Simulation summary

Compound, Space group, System, Functional, Computed bandgap energy [eV], observed
α-quartz SiO₂, P3₂21, -, evGW0@PBEsol, 9.19, optical gap = 9.65 eV (low-loss EELS onset)
CaMg2AsBi, P3m1, -, HSE06 hybrid DFT, 1.18, -
beta-Ga₂O₃, -, +2% uniaxial strain along [010], evGW0@r2SCAN, 4.61, unstrained Ga2O3 (C2/m): band gap = 4.9 eV (direct)
CsRbKSb, F4̄3m, -, DFT (PBEsol), 0.95, -